{"compound": "SrSe3", "space_group": "Aea2, orthorhombic", "method": "HSE06", "calculated least direct gap [eV]": 1.08, "calculated band gap with spin-orbit coupling [eV]": 1.08}
{"compound": "Ca2ScAlSe5", "space_group": "Cmc21, orthorhombic", "method": "HSE06", "calculated least direct gap [eV]": 2.49, "calculated band gap with spin-orbit coupling [eV]": 2.26}
{"compound": "CuBSeS", "space_group": "I212121", "method": "HSE06", "calculated least direct gap [eV]": 2.58, "calculated band gap with spin-orbit coupling [eV]": 2.55}
{"compound": "nickel gallate (NiGa2O4)", "space_group": "Cm, monoclinic", "method": "r2SCAN+U", "calculated least direct gap [eV]": 2.05, "experiment": "NiGa2O4 (alloy, Fd-3m): band gap = 3.8 eV (film, spectroscopic ellipsometry)"}
{"compound": "Ag4BrClF2", "space_group": "Pmmn, orthorhombic", "method": "HSE06", "calculated least direct gap [eV]": 2.33, "calculated band gap with spin-orbit coupling [eV]": 1.76}
{"compound": "NaZnGaF6", "space_group": "P-31c, trigonal", "method": "r2SCAN", "calculated least direct gap [eV]": 5.78}
{"compound": "RbK2OBr", "space_group": "P4/mmm, tetragonal", "method": "HSE06", "calculated least direct gap [eV]": 1.88, "calculated band gap with spin-orbit coupling [eV]": 1.88}
{"compound": "Li2AlF5", "space_group": "Cmcm, orthorhombic", "method": "HSE06", "calculated least direct gap [eV]": 10.03, "calculated band gap with spin-orbit coupling [eV]": 10.03}